{"compound": "B1 AlN", "method": "PBE", "polycrystalline shear modulus in the Voigt-Reuss-Hill approximation [GPa]": 213.3, "Hill-averaged Young's modulus [GPa]": 498.4, "single-crystal elastic constant C11 [GPa]": 419.1, "single-crystal elastic constant C12 [GPa]": 166.1, "single-crystal elastic constant C44 [GPa]": 302.8, "Poisson's ratio (Voigt–Reuss–Hill average)": 0.168, "expt.": "AlN (P63mc): shear modulus 127 GPa (typical polycrystalline ceramic, density 3.23 g/cm3), Young's modulus 320 GPa (ceramic), Poisson's ratio 0.237 (ceramic)"}
{"compound": "monoclinic PdSeS", "space_group": "P2₁/c", "method": "PET-OMAD-S (machine-learned potential)", "polycrystalline shear modulus in the Voigt-Reuss-Hill approximation [GPa]": 19.50, "Hill-averaged Young's modulus [GPa]": 49.56}
{"compound": "trigonal Nb₃C₂I", "space_group": "P-3m1", "method": "PET-OMAD-S (machine-learned potential)", "polycrystalline shear modulus in the Voigt-Reuss-Hill approximation [GPa]": 110.0, "Hill-averaged Young's modulus [GPa]": 273.1, "single-crystal elastic constant C11 [GPa]": 335.4, "single-crystal elastic constant C12 [GPa]": 81.15, "single-crystal elastic constant C13 [GPa]": 110.5, "single-crystal elastic constant C33 [GPa]": 308.9}
{"compound": "rhombohedral MgGeSn₂O₆", "space_group": "R3", "method": "MACE-MPA-0 (machine-learned potential)", "polycrystalline shear modulus in the Voigt-Reuss-Hill approximation [GPa]": 41.81, "Hill-averaged Young's modulus [GPa]": 112.9, "single-crystal elastic constant C11 [GPa]": 209.2, "single-crystal elastic constant C12 [GPa]": 133.6, "single-crystal elastic constant C13 [GPa]": 82.59, "single-crystal elastic constant C33 [GPa]": 154.0}
{"compound": "trigonal In₂SeS", "space_group": "P3m1", "method": "r²SCAN+D3(BJ)-ATM", "polycrystalline shear modulus in the Voigt-Reuss-Hill approximation [GPa]": 15.33, "Hill-averaged Young's modulus [GPa]": 38.71, "single-crystal elastic constant C11 [GPa]": 74.84, "single-crystal elastic constant C12 [GPa]": 25.56, "single-crystal elastic constant C13 [GPa]": 11.39, "single-crystal elastic constant C33 [GPa]": 29.46}
{"compound": "antifluorite Mg₂Si", "method": "PET-MAD-S 1.6 (machine-learned potential)", "polycrystalline shear modulus in the Voigt-Reuss-Hill approximation [GPa]": 49.34, "Hill-averaged Young's modulus [GPa]": 116.7, "single-crystal elastic constant C11 [GPa]": 129.2, "single-crystal elastic constant C12 [GPa]": 27.15, "single-crystal elastic constant C44 [GPa]": 48.23, "Poisson's ratio (Voigt–Reuss–Hill average)": 0.182, "expt.": "shear modulus 47.6 GPa (Voigt average from measured stiffnesses), Young's modulus 120 GPa (antifluorite), C11 121 GPa, C12 22 GPa (300 K), C44 46.4 GPa, Poisson's ratio 0.18"}
{"compound": "orthorhombic FePd₂Pt", "space_group": "Fmmm", "method": "SevenNet-l3i5 (machine-learned potential)", "polycrystalline shear modulus in the Voigt-Reuss-Hill approximation [GPa]": 49.82, "Hill-averaged Young's modulus [GPa]": 138.1, "highest Gamma-point phonon wavenumber of the calculated cell [cm⁻¹]": 229.8, "mixing enthalpy with respect to Pmmm FePd₃ and Pmmm FePt₃ [meV/atom]": -9.669}
{"compound": "Zn2HfSnO6", "space_group": "R3", "method": "SevenNet-0 (machine-learned potential)", "polycrystalline shear modulus in the Voigt-Reuss-Hill approximation [GPa]": 68.65, "Hill-averaged Young's modulus [GPa]": 181.8, "single-crystal elastic constant C11 [GPa]": 285.9, "single-crystal elastic constant C12 [GPa]": 144.5, "single-crystal elastic constant C13 [GPa]": 119.0, "single-crystal elastic constant C33 [GPa]": 232.1}
{"compound": "orthorhombic Ga₃PAsSb", "space_group": "Imm2", "method": "PBEsol", "polycrystalline shear modulus in the Voigt-Reuss-Hill approximation [GPa]": 40.28, "Hill-averaged Young's modulus [GPa]": 100.5, "Poisson's ratio (Voigt–Reuss–Hill average)": 0.248, "hardness (Vickers, empirical estimate) [GPa]": 6.082, "polycrystalline longitudinal sound velocity [km s⁻¹]": 4.844}
{"compound": "rhombohedral Cd₃HgZn₄Se₈", "space_group": "R3m", "method": "Stillinger-Weber (force field)", "polycrystalline shear modulus in the Voigt-Reuss-Hill approximation [GPa]": 28.09, "Hill-averaged Young's modulus [GPa]": 72.90, "single-crystal elastic constant C11 [GPa]": 109.5, "single-crystal elastic constant C12 [GPa]": 44.23, "single-crystal elastic constant C13 [GPa]": 35.74, "single-crystal elastic constant C33 [GPa]": 93.26}
{"compound": "monoclinic Ge₃SnSi₂N₈", "space_group": "Pm", "method": "PET-OMat-S+D3(BJ) (machine-learned potential)", "polycrystalline shear modulus in the Voigt-Reuss-Hill approximation [GPa]": 71.99, "Hill-averaged Young's modulus [GPa]": 184.8, "highest Gamma-point phonon wavenumber of the calculated cell [cm⁻¹]": 971.2}
{"compound": "rhombohedral MnSnO₃", "space_group": "R3c", "method": "rigid-ion Morse (force field)", "remark": "not the ground state", "polycrystalline shear modulus in the Voigt-Reuss-Hill approximation [GPa]": 90.34, "Hill-averaged Young's modulus [GPa]": 229.5, "single-crystal elastic constant C11 [GPa]": 285.6, "single-crystal elastic constant C12 [GPa]": 104.5, "single-crystal elastic constant C13 [GPa]": 114.7, "single-crystal elastic constant C33 [GPa]": 258.6}
{"compound": "trigonal Ti₄Mo₃WC₄N₄", "space_group": "P3m1", "method": "MACE-MPA-0 (machine-learned potential)", "polycrystalline shear modulus in the Voigt-Reuss-Hill approximation [GPa]": 76.00, "Hill-averaged Young's modulus [GPa]": 210.3, "single-crystal elastic constant C11 [GPa]": 487.5, "single-crystal elastic constant C12 [GPa]": 200.5, "single-crystal elastic constant C13 [GPa]": 198.2, "single-crystal elastic constant C33 [GPa]": 540.6}
{"compound": "low-cristobalite AlPO₄", "space_group": "C222₁", "method": "PBEsol", "polycrystalline shear modulus in the Voigt-Reuss-Hill approximation [GPa]": 28.48, "Hill-averaged Young's modulus [GPa]": 46.56, "Poisson's ratio (Voigt–Reuss–Hill average)": -0.183, "polycrystalline longitudinal sound velocity [km s⁻¹]": 4.717, "transverse sound velocity vt of the polycrystalline aggregate [km s⁻¹]": 3.583, "Debye temperature (elastic) [K]": 461.3, "expt.": "AlPO4 (α-quartz type, P3121): shear modulus 33.02 GPa (298 K, Hill average from single-crystal constants, ultrasonic pulse), Poisson's ratio 0.09 (298 K, Hill average from single-crystal constants, ultrasonic pulse), longitudinal speed of sound 5.29 km/s (298 K, Hill average from single-crystal constants, ultrasonic pulse), transverse speed of sound 3.55 km/s (298 K, Hill average from single-crystal constants, ultrasonic pulse), Debye temperature 492.5 K (298 K, from elastic constants, ultrasonic pulse)"}
{"compound": "Sc2In2Al3GaO12", "space_group": "R3", "method": "SevenNet-0 (machine-learned potential)", "polycrystalline shear modulus in the Voigt-Reuss-Hill approximation [GPa]": 78.42, "Hill-averaged Young's modulus [GPa]": 203.4, "single-crystal elastic constant C11 [GPa]": 320.5, "single-crystal elastic constant C12 [GPa]": 148.9, "single-crystal elastic constant C13 [GPa]": 93.75, "single-crystal elastic constant C33 [GPa]": 229.0}
{"compound": "orthorhombic HfZrN₂", "space_group": "Pmmn", "method": "PET-OMat-S (machine-learned potential)", "polycrystalline shear modulus in the Voigt-Reuss-Hill approximation [GPa]": 140.6, "Hill-averaged Young's modulus [GPa]": 352.0, "Poisson's ratio (Voigt–Reuss–Hill average)": 0.252, "polycrystalline longitudinal sound velocity [km s⁻¹]": 6.402, "transverse sound velocity vt of the polycrystalline aggregate [km s⁻¹]": 3.685, "Debye temperature (elastic) [K]": 533.0}
{"compound": "cubic Na₃AuO", "space_group": "Pm-3m", "method": "MACE-MPA-0 (machine-learned potential)", "polycrystalline shear modulus in the Voigt-Reuss-Hill approximation [GPa]": 21.08, "Hill-averaged Young's modulus [GPa]": 52.55, "single-crystal elastic constant C11 [GPa]": 63.70, "single-crystal elastic constant C12 [GPa]": 20.00, "single-crystal elastic constant C44 [GPa]": 20.58, "highest Gamma-point phonon wavenumber of the calculated cell [cm⁻¹]": 296.9}
{"compound": "TiTaGe2Si2", "space_group": "C2", "method": "PET-OMAD-S (machine-learned potential)", "polycrystalline shear modulus in the Voigt-Reuss-Hill approximation [GPa]": 107.3, "Hill-averaged Young's modulus [GPa]": 259.4, "Poisson's ratio (Voigt–Reuss–Hill average)": 0.209, "polycrystalline longitudinal sound velocity [km s⁻¹]": 6.032, "transverse sound velocity vt of the polycrystalline aggregate [km s⁻¹]": 3.658, "Debye temperature (elastic) [K]": 489.6}
{"compound": "Sn3SiGe3C", "space_group": "R3m", "method": "PBE", "polycrystalline shear modulus in the Voigt-Reuss-Hill approximation [GPa]": 30.33, "Hill-averaged Young's modulus [GPa]": 77.96, "highest Gamma-point phonon wavenumber of the calculated cell [cm⁻¹]": 524.6, "mixing enthalpy with respect to P-43m Sn₃SiGe₄ and P-43m Sn₃SiC₄ [meV/atom]": 163.7, "Poisson's ratio (Voigt–Reuss–Hill average)": 0.285, "hardness (Vickers, empirical estimate) [GPa]": 4.579}
{"compound": "monoclinic HfZr₃Nb₂C₃N₃", "space_group": "Pm", "method": "PET-OMat-S (machine-learned potential)", "polycrystalline shear modulus in the Voigt-Reuss-Hill approximation [GPa]": 148.6, "Hill-averaged Young's modulus [GPa]": 371.8, "highest Gamma-point phonon wavenumber of the calculated cell [cm⁻¹]": 619.6, "mixing enthalpy with respect to Pm Hf₄Nb₂C₃N₃ and Pm Zr₄Nb₂C₃N₃ [meV/atom]": 1.156}
{"compound": "tetragonal SnPbF₄", "space_group": "P4/mmm", "method": "PET-MAD-S 1.6 (machine-learned potential)", "polycrystalline shear modulus in the Voigt-Reuss-Hill approximation [GPa]": 22.36, "Hill-averaged Young's modulus [GPa]": 61.11, "Poisson's ratio (Voigt–Reuss–Hill average)": 0.367, "polycrystalline longitudinal sound velocity [km s⁻¹]": 4.012, "transverse sound velocity vt of the polycrystalline aggregate [km s⁻¹]": 1.840, "Debye temperature (elastic) [K]": 240.8}
{"compound": "monoclinic Y₂TaSbO₈", "space_group": "P2", "method": "MACE-MPA-0+D3(BJ) (machine-learned potential)", "polycrystalline shear modulus in the Voigt-Reuss-Hill approximation [GPa]": 65.85, "Hill-averaged Young's modulus [GPa]": 168.9, "highest Gamma-point phonon wavenumber of the calculated cell [cm⁻¹]": 781.3, "mixing enthalpy with respect to P2/c YTaO₄ and P2/c YSbO₄ [meV/atom]": 4.058, "Poisson's ratio (Voigt–Reuss–Hill average)": 0.282, "polycrystalline longitudinal sound velocity [km s⁻¹]": 5.708}
{"compound": "cubic Ca₄TeSe₃", "space_group": "Pm-3m", "method": "PBEsol", "polycrystalline shear modulus in the Voigt-Reuss-Hill approximation [GPa]": 31.44, "Hill-averaged Young's modulus [GPa]": 77.45, "mixing enthalpy with respect to Fm-3m CaTe and Fm-3m CaSe [meV/atom]": 36.39, "Poisson's ratio (Voigt–Reuss–Hill average)": 0.232, "polycrystalline longitudinal sound velocity [km s⁻¹]": 4.719, "transverse sound velocity vt of the polycrystalline aggregate [km s⁻¹]": 2.788}
{"compound": "ZnO", "space_group": "F-43m", "method": "PBEsol", "polycrystalline shear modulus in the Voigt-Reuss-Hill approximation [GPa]": 38.84, "Hill-averaged Young's modulus [GPa]": 107.0, "single-crystal elastic constant C11 [GPa]": 169.8, "single-crystal elastic constant C12 [GPa]": 133.0, "single-crystal elastic constant C44 [GPa]": 63.63, "Poisson's ratio (Voigt–Reuss–Hill average)": 0.377, "expt.": "ZnO (P63mc): shear modulus 44.2 GPa, Young's modulus 123.5 GPa (polycrystal, 298 K), Poisson's ratio 0.34"}
{"compound": "trigonal Sn₂GeSeTe₂", "space_group": "P3m1", "method": "PET-OMat-S (machine-learned potential)", "polycrystalline shear modulus in the Voigt-Reuss-Hill approximation [GPa]": 16.08, "Hill-averaged Young's modulus [GPa]": 40.67, "single-crystal elastic constant C11 [GPa]": 62.40, "single-crystal elastic constant C12 [GPa]": 18.68, "single-crystal elastic constant C13 [GPa]": 19.89, "single-crystal elastic constant C33 [GPa]": 31.37}
{"compound": "monoclinic In₄Al₃GaS₄Se₄", "space_group": "Pm", "method": "MACE-MPA-0+D3(BJ) (machine-learned potential)", "polycrystalline shear modulus in the Voigt-Reuss-Hill approximation [GPa]": 18.22, "Hill-averaged Young's modulus [GPa]": 45.49, "highest Gamma-point phonon wavenumber of the calculated cell [cm⁻¹]": 406.3, "mixing enthalpy with respect to Pm InGaSSe and Pm InAlSSe [meV/atom]": -3.517, "Poisson's ratio (Voigt–Reuss–Hill average)": 0.248}
{"compound": "Zr2NbMoC4", "space_group": "C2/m", "method": "MACE-MPA-0 (machine-learned potential)", "polycrystalline shear modulus in the Voigt-Reuss-Hill approximation [GPa]": 177.5, "Hill-averaged Young's modulus [GPa]": 447.9}
{"compound": "orthorhombic Mo₂WAl", "space_group": "Imm2", "method": "EAM (force field)", "polycrystalline shear modulus in the Voigt-Reuss-Hill approximation [GPa]": 85.03, "Hill-averaged Young's modulus [GPa]": 223.4, "highest Gamma-point phonon wavenumber of the calculated cell [cm⁻¹]": 320.2, "mixing enthalpy with respect to Immm Mo₃Al and Immm W₃Al [meV/atom]": -7.626, "Poisson's ratio (Voigt–Reuss–Hill average)": 0.314, "polycrystalline longitudinal sound velocity [km s⁻¹]": 5.510}
{"compound": "orthorhombic CsRb₃K₂Br₆", "space_group": "Cmmm", "method": "PBE", "polycrystalline shear modulus in the Voigt-Reuss-Hill approximation [GPa]": 6.12, "Hill-averaged Young's modulus [GPa]": 16.00, "highest Gamma-point phonon wavenumber of the calculated cell [cm⁻¹]": 104.9, "mixing enthalpy with respect to P4/mmm CsRbBr₂ and P4/mmm RbKBr₂ [meV/atom]": 6.493, "Poisson's ratio (Voigt–Reuss–Hill average)": 0.308, "polycrystalline longitudinal sound velocity [km s⁻¹]": 2.488}
{"compound": "tetragonal Hf₄ZnSi", "space_group": "I422", "method": "PET-OMAD-S (machine-learned potential)", "polycrystalline shear modulus in the Voigt-Reuss-Hill approximation [GPa]": 58.99, "Hill-averaged Young's modulus [GPa]": 151.4, "single-crystal elastic constant C11 [GPa]": 186.9, "single-crystal elastic constant C12 [GPa]": 78.02, "single-crystal elastic constant C13 [GPa]": 85.74, "single-crystal elastic constant C33 [GPa]": 173.4}
{"compound": "rhombohedral Na₂BiSbO₆", "space_group": "R3", "method": "MACE-MPA-0+D3(BJ) (machine-learned potential)", "polycrystalline shear modulus in the Voigt-Reuss-Hill approximation [GPa]": 36.29, "Hill-averaged Young's modulus [GPa]": 94.11, "highest Gamma-point phonon wavenumber of the calculated cell [cm⁻¹]": 601.5, "mixing enthalpy with respect to R-3 NaSbO₃ and R-3 NaBiO₃ [meV/atom]": 4.432, "Poisson's ratio (Voigt–Reuss–Hill average)": 0.297, "polycrystalline longitudinal sound velocity [km s⁻¹]": 4.671}
{"compound": "trigonal HgZn₂SeTe₂", "space_group": "P3m1", "method": "PET-MAD-S 1.6 (machine-learned potential)", "polycrystalline shear modulus in the Voigt-Reuss-Hill approximation [GPa]": 20.03, "Hill-averaged Young's modulus [GPa]": 52.53, "single-crystal elastic constant C11 [GPa]": 74.01, "single-crystal elastic constant C12 [GPa]": 30.55, "single-crystal elastic constant C13 [GPa]": 29.89, "single-crystal elastic constant C33 [GPa]": 89.58}